Within r²SCAN, monoclinic NbTaCa2O7 (Cm) is found to have an enthalpy of formation of -3.22 eV atom⁻¹. rhombohedral Cd3MgS2Se2 (R3m) was studied in PET-OMat-S (machine-learned potential), where its average volume per atom equals 27.2 Å3/atom. cubic SnNi4SiO8 (F-43m) (under an applied pressure of 8 GPa) was studied in HSE06, where its largest local magnetic moment (spin contribution) equals 1.724 μ_B. Measurements on unstrained MgSe (zinc blende, F-43m) find a band gap of 4.05 eV (300 K). Within r²SCAN, zinc-blende MgSe (F-43m) (under biaxial strain of +3% in the (001) plane, other dimensions fixed) is found to have a calculated lowest direct band-gap energy E_dir of 3.010 eV. Within HSE06, monoclinic Li3PTeSe3 (Cm) (under biaxial strain of +1.5% in the (100) plane, other dimensions fixed) is found to have a calculated bandgap energy of 2.51 eV. YScCTe (P-3m1) was studied in PET-MAD-S 1.6 (machine-learned potential), where its enthalpy of formation equals -1.09 eV atom⁻¹. In the lab, PtS2 (P-3m1) shows a highest zone-centre phonon of 343 cm⁻¹ (film, Raman). 1T-PtS2 was studied in optB88-vdW (remark: without LO-TO splitting), where its top zone-centre optical mode equals 330 cm-1. Within TASK, body-centered cubic V (under uniaxial strain of -0.75% in the [111] direction) (remark: doubtful: the average over energy may be far from the value at the Fermi level itself, and can even change the other way) is found to have a DOS within ~0.2 eV of E_F of 1.593 states/eV per atom. Within revPBE0, trigonal Sn3Ti2S7Se3 (P3m1) (under uniaxial strain of +0.75% in the [11-20] direction) (remark: doubtful: the cells may differ in a second way, such as a distortion that only some of them made, so their differences needn't come from the stated change) is found to have a calculated bandgap energy of 1.59 eV. Within TASK, rhombohedral AgCs2Br (R3m) is found to have an orientationally averaged effective hole mass (harmonic average) of 3.148 m_e. Within DD-r²SCANH, monoclinic AlScCs2Te4 (C2) is found to have a calculated lowest direct band-gap energy E_dir of 3.709 eV. BaMgSe2 (P63/mmc) was studied in SG4, where its enthalpy of formation equals -1.53 eV atom⁻¹. monoclinic Na3ScY2O6 (C2/m) (with the lattice vectors of Y2ScCu3O6) was studied in DD-r²SCANH, where its calculated lowest direct band-gap energy E_dir equals 4.832 eV. rhombohedral SnLi2GeBr6 (R3) was studied in Hartree-Fock, where its calculated bandgap energy equals 8.60 eV. rhombohedral As2Sb2S3Se3 (R3m) was studied in HSE06+D3(BJ), where its m_e* equals 0.29 m_e. Within LDA, orthorhombic Li4W5Ta (Cmmm) is found to have an average volume per atom of 15.1 Å3/atom.